DFT results

Compound  Symmetry  System  Functional  Result  observed
cubic Rh3Th  Pm-3m  -  HSEsol  lattice constant a 4.051 Å  a = 4.148 Å (L1_2)
B2 MgY  -  -  vdW-DF2  volume 27.9 Å³ per atom  volume = 27.65 Å³/atom (diffraction)
chalcopyrite CuGaS2  -  -  r2SCANh  electronic permittivity 6.65  electronic permittivity = 6.15 (chalcopyrite)
C15 TaCo2  Fd-3m  -  r2SCAN+rVV10  energy of formation -0.11 eV per atom  -
cubic GdN  Fm-3m  -  PBE0  spin moment of Gd 6.94 μB  GdN (Fm-3m): ordered moment = 7 μB (film, 79.4 nm, for Gd, SQUID saturation magnetisation)
zincospiroffite (O8Te3Zn2)  -  -  PBE0  lattice constant a 12.840 Å; lattice constant b 5.208 Å; lattice constant c 11.939 Å; cell angle β 99.90 degrees  a = 12.681, b = 5.2, c = 11.786 Å (single crystal, single-crystal X-ray diffraction, on the paper's own axes)
rock salt TeTm  Fm-3m  4f states included as valence states  PBE0  calculated band gap 1.48 eV  band gap = 0.3 eV (approximate value)
B2S3-I  -  -  revPBE+D3  lattice constant a 3.757 Å; lattice constant b 10.637 Å; lattice constant c 18.550 Å; cell angle β 99.74 degrees  -
hexagonal Sc5Si3  P6_3/mcm  -  GGA-PBEsol  energy of formation -0.82 eV per atom  formation enthalpy = -719.1 kJ/mol, or -0.9316 eV/atom (solute-solvent drop calorimetry at 1473 K)
rhombohedral Al3H6KO14S2  R-3m  -  MS2  calculated least direct gap 6.79 eV  -
cubic AsGd  Fm-3m  -  r2SCAN+D3  lattice constant a 5.852 Å  a = 5.854 Å
Tl-2212 (Ba2CaCu2O8Tl2)  -  -  DFT-LDA  lattice constant a 3.763 Å; lattice constant c 29.444 Å  a = 3.85, c = 29.3 Å (tetragonal)